Computed values

r2SCAN+rVV10 gives Nb3Ru [Pm-3n] (+1% uniaxial strain along [111]) a DOS within ~0.2 eV of EF of 0.665 states/eV per atom, an energy relative to the unstrained structure of 0.858 meV per atom and an applied uniaxial stress (σ > 0 for tension) of 1.653 GPa.

In experiments on CoFe0.5Al0.5 (Pm-3m), the ordered moment is 2.68 μB (film, 10 nm, for Fe, 300 K, XMCD sum rules). DFT-LDA predicts that Co2FeAl [Fm-3m] has a DOS within ~0.2 eV of EF of 0.397 states/eV per atom, a Fermi velocity averaged over the Fermi surface of 4.612 10⁵ m/s, a spin polarization around the Fermi energy of 13.07 % and a largest local spin magnetic moment μ_spin of 2.615 Bohr magnetons.

DFT-LDA predicts that rhombohedral Ni3Se4 [R-3m] has a DOS within ~0.2 eV of EF of 0.451 states/eV per atom.

BEEF-vdW gives CrCu3 [Pm-3m] (on the lattice of CrIr3) a DOS within ~0.2 eV of EF of 0.424 states/eV per atom, a Fermi velocity averaged over the Fermi surface of 5.729 10⁵ m/s, a spin polarization around the Fermi energy of -18.03 %, a Hill shear modulus of 34.96 GPa, a Young's modulus (Voigt–Reuss–Hill average) of 91.62 GPa and a C11 of 106.6 GPa.